Simulation summary

LAK gives Hf1 Na1 Nb1 O6 Sr1 (F4̄3m) ((001) in-plane biaxial strain of +3%) an electron effective mass of 0.62 m_e. HSE predicts that Al3 O14 Sb1 Si2 Sr3 (P321) ((0001) in-plane biaxial strain of +0.75%) has a lattice constant a of 8.288 Å, a lattice constant c of 4.992 Å, a density of 4.170 g/cm³, a mean distance to the nearest neighbour of 1.812 Å, a shortest distance from Sb to its first shell of neighbours of 1.977 Å and a longest distance from Sb to its first shell of neighbours of 1.977 Å. GGA-PBEsol gives NiPtO3 (R-3) a volume of 10.3 Å³/atom. DFT-LDA gives CdZrN₂ (cadmium zirconium nitride) (I4₁/amd) a hole mass (harmonic mean over directions) of 0.577 m_e. evGW@r²SCAN gives In2SSe2 (R3m) (on the lattice of Sb2SSe2) a computed smallest direct gap of 1.421 eV. rVV10 gives FePdSb (P4/nmm) a formation energy of -0.06 eV/atom. OFR2 gives intermetallic NiZn₂In (P6₃/mmc) a density of states within about 0.2 eV of the Fermi level of 0.285 states/eV per atom. rVV10 gives C6H10F6N2Si (P2/c) (at 8 GPa) an electron effective mass of 1.58 m_e. GGA-PBEsol gives InAlO3 (Pm-3m) a shear modulus (Hill average) of 89.55 GPa, a Young's modulus (Hill average) of 233.0 GPa, an elastic constant C11 of 298.4 GPa, an elastic constant C12 of 143.9 GPa, an elastic constant C44 of 98.82 GPa and a Poisson's ratio (Hill average) of 0.301. MS-B86bl predicts that Ti₃PbO (titanium lead oxide) (Pm3̄m) has a magnetic moment of 0.76 μB/atom. r²SCAN predicts that CoPtRu₆Si₈ (cobalt platinum ruthenium silicide) (Pm) (remark: doubtful: it includes the strain energy of another functional's geometry) has a formation energy of -0.59 eV/atom. r²SCAN gives In₂Te (indium telluride) (P6₃/mmc) a density of states within about 0.2 eV of the Fermi level of 0.251 states/eV per atom. HSE predicts that Co2NiSiO4 (Fmm2) has a volume of 11.1 Å³/atom. HSE gives BaSrGa2Cl10 (Imm2) a computed smallest direct gap of 3.802 eV. WC gives intermetallic Pd₂CuIn (P4/mmm) ((110) in-plane biaxial strain of +1%) a computed band gap of 0.00 eV. GGA-PBEsol gives copper manganese tin sulfide (Cu₂MnSnS₄) (Aem2) a magnetic moment of 0.51 μB/atom. In experiments on Cu2MnSnS4 (I-42m), the saturation moment per atom is 0.5875 μB (in a saturating field, 1.4 K, vibrating-sample magnetometry). DFT-LDA gives Ba1 Ge1 In4 Si2 (P4/mmm) a density of states within about 0.2 eV of the Fermi level of 0.428 states/eV per atom. r²SCAN predicts that intermetallic Co₂Ni₂AgAl₅ (P2/m) (at 6 GPa) has a volume of 12.0 Å³/atom. MN15 gives PbMgS2 (I-42d) a computed smallest direct gap of 3.625 eV. SCAN gives C₄H₈N₂O₃ (P2₁) (at 3 GPa) a hole mass (harmonic mean over directions) of 2.114 m_e. B3LYP gives AgBi3O6 (P2/m) (on the lattice of CuBi3O6) a computed band gap of 2.02 eV. GGA-PBEsol predicts that Ge1 Ni2 Pt3 Si4 (Amm2) has a density of states within about 0.2 eV of the Fermi level of 0.436 states/eV per atom. HSE predicts that ScBiO₄ (scandium bismuth oxide) (Cmmm) (remark: doubtful: two programs disagree under PBEsol) has a computed band gap of 1.88 eV. r²SCAN+D3(BJ) predicts that C₈H₁₆N₂O₈S₂ (P1̄) (at 1.5 GPa) (remark: doubtful) has an electron effective mass of 3.88 m_e. TASK gives Mo2 N4 Na8 O3 S1 (P1) a computed smallest direct gap of 3.450 eV. TASK gives Ag1 Cu1 Hg1 S4 Si1 (I4̄) a computed smallest direct gap of 1.085 eV. vdW-DF2 gives intermetallic TiPdNi₄ (F4̄3m) (-2.4% strain applied along the [001] axis) a density of states within about 0.2 eV of the Fermi level of 1.152 states/eV per atom, an energy relative to the unstrained cell of 4.097 meV/atom and a uniaxial stress, positive in tension of -4.111 GPa. GGA-PBEsol gives Ti4MoRh3 (P4/mmm) a density of states within about 0.2 eV of the Fermi level of 0.856 states/eV per atom. r²SCAN predicts that Mg2 Pb6 S1 Se6 Te1 (I4mm) has an electron effective mass of 0.16 m_e. PBE+U gives Ba₃Ti₂MnO₉ (barium titanium manganese oxide) (P6₃/mmc) a volume of 13.2 Å³/atom. GGA-PBEsol gives zinc-blende gallium nitride (-1.6% strain applied along the [110] axis) a static dielectric constant of 10.4. Experiment gives unstrained GaN (zincblende, F-43m) a static permittivity of 9.3. RPA@r²SCAN predicts that intermetallic AuCu₅ (P6̄2m) has a formation energy of -0.02 eV/atom.